Simulation summary

| crystal | space group | system | functional | remark | computed band-gap energy [eV] | experimental value |
|---|---|---|---|---|---|---|
| ordered Ba0.5Sr0.5ZrO3 | Fm-3m, cubic | - | PW91 | - | 3.32 | - |
| Bi2Te3 | R-3m | - | HSEsol | - | 0.56 | band gap = 0.15 eV (tellurobismuthite) |
| ordered Sn0.2Si0.8 | R3m, rhombohedral | under biaxial strain of +1.5% in the (0001) plane | PBE | - | 0.16 | - |
| beta-Si3N4 | P63/m | +1.5% shear strain between [1-100] and [11-20] | PBE | - | 4.24 | unstrained Si3N4 (amorphous): band gap = 5.0 eV (298 K) |
| rocksalt NaF | - | under biaxial strain of +1% in the (001) plane | HSE06@PBE | - | 8.63 | unstrained NaF (Fm-3m): band gap = 11.5 eV (approximate) |
| ordered Ba0.5Sr0.5HfO3 | Fm-3m, cubic | - | r2SCAN | - | 4.25 | - |
| rocksalt MgSe | - | - | GW (G0W0@PBEsol) | - | 2.98 | MgSe (zinc blende, F-43m): band gap = 4.05 eV (300 K) |
| TaVSe5 | Pm | -1% biaxial strain in the (001) plane | PBE+D3(BJ) | - | 0.26 | - |
| Cs5NaSe3 | P-62m, hexagonal | in the unit cell of Rb5NaSe3 | PBEsol | - | 1.26 | - |
| Bi3SbTe6 | R3m | -0.8% biaxial strain in the (0001) plane | PBE+D3 | - | 0.20 | - |
| W2TeO9 | Imma, orthorhombic | Imma chemical order, 67% hetero-pairs | PBEsol | - | 1.48 | - |
| Ta2AgCu3 | P3m1, trigonal | - | WC | - | 0.00 | - |
| In3NSb2 | Immm, orthorhombic | - | PBE | - | 0.00 | - |
| CdI2-type SnSe2 | - | +2% biaxial (0001) strain at constant perpendicular cell length | HSE06+D3(BJ) | - | 0.94 | unstrained SnSe2 (1T layered hexagonal (trigonal), P-3m1): band gap = 1.0 eV (optical absorption) |
| PbSiCSn | Pmm2 | - | PBEsol | - | 0.00 | - |
| CaHfO3 | Pm-3m | on the lattice of SrHfO3 | HSE06@PBE | - | 5.20 | - |
| In7As3Sb4 | Cm, monoclinic | - | r2SCAN+D4 | - | 0.00 | - |
| Ti2Si3C5 | P3m1 | at 8 GPa | PBE0 | - | 2.59 | - |
| GaTeCl | - | sheet | PW91 | - | 2.36 | - |
| SnCdO2 | Cm, monoclinic | - | r2SCAN+D3(BJ) | - | 1.29 | - |
| NbV4Si3 | I4/mcm, tetragonal | - | rVV10 | - | 0.00 | - |
| ZnAg2Ge | Fm-3m, cubic | in the unit cell of LiAg2Ge | PBE | - | 0.00 | - |
| Nb2O5 | I4/mmm | - | r2SCAN | - | 1.41 | Nb2O5 (orthorhombic, Pbam): band gap = 3.5 eV |
| ordered Cd0.5Zn0.5S0.75Se0.25 | P3m1, trigonal | in the unit cell of Mg2Zn2S3Se | HSE06@PBE | - | 2.25 | - |
| ordered Ga0.2Al0.8As | I-4, tetragonal | - | PBE | - | 1.44 | - |
| Rb4PtPdF12 | R-3m, rhombohedral | pressurized to 3 GPa | HSE06@PBE | - | 3.75 | - |
| AgCuS | Cmcm, orthorhombic | under biaxial strain of +1.5% in the (001) plane | PBEsol | doubtful: it relaxed to a cell whose proportions differ from the given one's by over 8% | 0.89 | unstrained AgCuS (room-temperature orthorhombic (beta), Cmc21): band gap = 0.9 eV (optical diffuse reflectance) |
| TaAl3 | I4/mmm, tetragonal | in the unit cell of HfAl3 | WC | - | 0.00 | unstrained TaAl3 (I4/mmm): band gap = 0 eV (metallic, no gap) |
| CaZrIr6Si4 | P6/mmm, hexagonal | - | WC | - | 0.00 | - |
| MnAu2 | I4/mmm, tetragonal | pressurized to 10 GPa | PBE | - | 0.00 | - |
| CdSnP2 | P3m1, trigonal | +1.5% strain applied along the [11-20] axis | PBEsol | - | 0.00 | unstrained CdSnP2 (I-42d): band gap = 1.17 eV |
| PbCo2CO | Fmmm | - | PBE | - | 0.00 | - |